Computed values

r2SCAN+D3(BJ) run on PtSn2S4Se2 (P3m1) finished: orientationally averaged effective hole mass (harmonic average) = 1.248 m₀
GGA-PBEsol run on TaPd2 (Immm), +3.6% biaxial strain in the (001) plane finished: volume per atom = 16.0 Å^3/atom; vs lab value: unstrained TaPd2 (Immm): volume = 15.36 Å³/atom (diffraction)
PBEsol0 run on orthorhombic tridymite (silicon dioxide) (C2221), -1% uniaxial strain along [001] finished: calculated energy gap = 8.19 eV; vs lab value: unstrained SiO2 (amorphous, fused silica): band gap = 8.7 eV
HSE run on HfTiN2 (R-3m) finished: volume per atom = 10.5 Å^3/atom